Simulation summary

HSE06 predicts that Pb₂Te₃ [No. 166] has a computed band gap of 0.00 eV.
HSE06 gives CdCN₂ [No. 166] (remark: doubtful: it includes the strain energy of another functional's geometry) an energy of formation of 2.17 eV/atom.
HSE06 gives SbGa₂Al₂N₅ [No. 160] an energy of formation of -0.51 eV/atom.
r2SCAN gives BaSr₂Y₄O₉ [No. 146] a mean electronic relative permittivity of 3.722, a long-wavelength refractive index (mean over directions) of 1.929 and a birefringence (extraordinary less ordinary index) of 0.015.
r²SCAN+rVV10 predicts that AgIr₂Cu [No. 123] has an energy of formation of 0.42 eV/atom.
PBEsol predicts that LaScNi₂Ga₂ [No. 164] has an energy of formation of -0.62 eV/atom.
HSE06 predicts that InCdBiCl₆ [No. 149] has a volume of 33.1 Å³/atom.
rMGGAC gives Na2MgSiTe4 [I-4] a mean electron mass of 0.58 m_e.
r²SCAN+SOC predicts that ZrPdGa [P-6m2] has a volume of 17.2 Å³/atom.
HSE06 gives BSi₂As [No. 122] (ε_biax = +1.5% in the (001) plane) (remark: without LO-TO splitting) a top optical phonon of 750 cm-1.
HSE06+D3(BJ) predicts that Bi₄SOSe₂Cl₄ [No. 8] has a mean electron mass of 0.70 m_e.
LDA gives TaNb₂AsBi₂ [No. 44] (remark: doubtful: it includes the strain energy of another functional's geometry) an energy of formation of 0.05 eV/atom.
SevenNet-l3i5 (machine-learned potential) predicts that wurtz-stannite ZnAg₂SiS₄ (remark: without LO-TO splitting) has a top optical phonon of 494 cm-1.
r2SCAN gives Gd₃ScO [No. 221] (ε_biax = -2.4% in the (001) plane) (remark: not the ground state) a volume of 23.8 Å³/atom.
rSCAN predicts that chalcopyrite GaAlP₂ has a volume of 20.5 Å³/atom.
HISS predicts that YAg₅As [No. 123] has a density of states within about 0.2 eV of the Fermi level of 0.321 states/eV per atom.
r²SCANh predicts that GeSi3 [P-4m2] has a computed smallest direct gap of 1.280 eV.
vdW-DF2 gives NbMo2 [Fmmm] a density of states within about 0.2 eV of the Fermi level of 0.584 states/eV per atom and a mean Fermi velocity of 7.330 10⁵ m/s.
PBEsol gives Mg₅Se₂Te₃ [No. 160] an elastic constant C13 of 27.49 GPa, an elastic constant C33 of 65.56 GPa, an elastic constant C44 of 10.47 GPa, a Poisson's ratio (Hill average) of 0.356, a longitudinal speed of sound in a polycrystal of 3.945 km/s and a transverse speed of sound in a polycrystal of 1.863 km/s.
PET-OMat-S (machine-learned potential) predicts that RuCo₂Ag [No. 156] has a volume of 13.4 Å³/atom.
HISS+SOC gives LiGaSe2 [I-42d] a bulk modulus of 42 GPa.
AM05 gives Ba₃Mg₃Pd₃Zn₂Cd [No. 8] (remark: doubtful: it includes the strain energy of another functional's geometry) an energy of mixing from BaMgPdZn and BaMgPdCd in the R3m structure of 1.617 meV/atom.
PBEsol gives NaLi₃H₄Se₄ [No. 5] a mean electron mass of 0.36 m_e.
PBEsol gives Hg3ZnSTe3 [R3m] an elastic constant C44 of 13.29 GPa, a Poisson's ratio (Hill average) of 0.352, a longitudinal speed of sound in a polycrystal of 3.007 km/s, a transverse speed of sound in a polycrystal of 1.438 km/s and an elastic Debye temperature of 154.2 K.
PBEsol predicts that As₂O₃ [No. 159] (at p = 2.5 GPa) (remark: without LO-TO splitting) has a top optical phonon of 723 cm-1. As measured, As2O3 (P21/c) at ambient pressure has a highest zone-centre phonon of 814 cm⁻¹ (Raman).
r2SCAN gives BiSbIn2O6 [R3] a transverse speed of sound in a polycrystal of 2.020 km/s and an elastic Debye temperature of 270.2 K.
SevenNet-l3i5 (machine-learned potential) gives HfTiNbCu [No. 99] (remark: doubtful: it relaxed to a cell whose proportions differ from the given one's by over 8%) an elastic constant C44 of 40.90 GPa, a Poisson's ratio (Hill average) of 0.392, a longitudinal speed of sound in a polycrystal of 4.333 km/s, a transverse speed of sound in a polycrystal of 1.830 km/s and an elastic Debye temperature of 238.2 K.
HISS predicts that Sn₃GeO₈ [No. 148] has a computed band gap of 4.16 eV.
r²SCAN0 predicts that Ga₃BAs₄ [No. 115] has a volume of 20.0 Å³/atom.
PBEsol gives OsP₄ [No. 20] (remark: without LO-TO splitting) a top optical phonon of 536 cm-1.
r²SCAN+D3(BJ) gives Ga₄Al₄TeSe₇ [No. 156] (uniaxially strained by -1% along [11-20]) a computed band gap of 0.89 eV.
AM05 predicts that BaPd₂Ag₄ [No. 139] has a density of states within about 0.2 eV of the Fermi level of 0.341 states/eV per atom.